dolomite CaMg(CO3)2 (R-3) was studied in SCAN, where its isotropic shear modulus equals 50.6 GPa, its isotropic Young's modulus equals 130 GPa, its isotropic Poisson's ratio equals 0.288, its elastic constant C11 equals 219 GPa, its elastic constant C12 equals 73.5 GPa and its elastic constant C13 equals 63.9 GPa. In the lab, CaMg(CO3)2 (R-3) shows a shear modulus of 45.72 GPa (trigonal, 298 K, Hill average from measured single-crystal stiffnesses, ultrasonic pulse), a Young's modulus of 116.6 GPa (dolomite), a Poisson's ratio of 0.295 (dolomite), a C11 of 205 GPa (dolomite), a C12 of 71 GPa (dolomite) and a C13 of 57.4 GPa (dolomite, 298 K).
spinel ZnCr2S4 (Fd-3m, #227) was studied in r2SCANh, where its isotropic shear modulus equals 48.7 GPa, its isotropic Young's modulus equals 125 GPa, its isotropic Poisson's ratio equals 0.287, its elastic constant C11 equals 148 GPa, its elastic constant C12 equals 73.3 GPa and its elastic constant C13 equals 73.3 GPa.
Within DFT (PBEsol), YAl2 (Fd-3m) is found to have an isotropic shear modulus of 64.9 GPa, an isotropic Young's modulus of 155 GPa, an isotropic Poisson's ratio of 0.195, an elastic constant C11 of 182 GPa, an elastic constant C12 of 35.8 GPa and an elastic constant C13 of 35.8 GPa. Experimentally, it has a C11 of 171 GPa.
Within HSE06 hybrid DFT, BN (F-43m, #216) is found to have an isotropic shear modulus of 413 GPa, an isotropic Young's modulus of 923 GPa, an isotropic Poisson's ratio of 0.119, an elastic constant C11 of 841 GPa, an elastic constant C12 of 186 GPa and an elastic constant C13 of 186 GPa. In experiments on it, the shear modulus is 405 GPa (cubic, polycrystal, 298 K, binderless sintered, grain size 2-12 um), the Young's modulus is 850 GPa (cubic, ceramic, 298 K), the Poisson's ratio is 0.121 (cubic, 298 K, isotropic aggregate average from single-crystal elastic constants), the C11 is 820 GPa and the C12 is 190 GPa (cubic (c-BN)).